LaPd4Al3 (space group C2/m); HSE06 hybrid DFT; theoretical E_gap 0.00 eV
C2Cl4N3Bi (space group Cmcm); r²SCAN+D4 (remark: doubtful: it includes the strain energy of another functional's geometry); ΔEf 0.01 eV atom⁻¹
PbHg2S3 (space group Cc), on the lattice of CdHg2S3; MS2; theoretical E_gap 1.53 eV
FeTi2Si2 (space group C2/m); DFT-LDA; theoretical E_gap 0.00 eV
Ba2HfOS3 (space group Immm), under biaxial strain of +0.5% in the (001) plane; r2SCAN meta-GGA; theoretical E_gap 2.06 eV
Ti4Ni4GeSi3 (space group Pm), -0.5% uniaxial strain along [100]; GGA-PBEsol; V/N 13.0 Å³/atom
brookite TiO2 (space group Pbca), -1.5% biaxial strain in the (001) plane; GGA-PBEsol; V/N 10.5 Å³/atom [experimental value: unstrained TiO2 (Pbca): volume = 10.72 Å³/atom (diffraction)]
Mg5CuIn (space group P4/mmm); MACE-MPA-0 (machine-learned potential); bulk modulus B0 40 GPa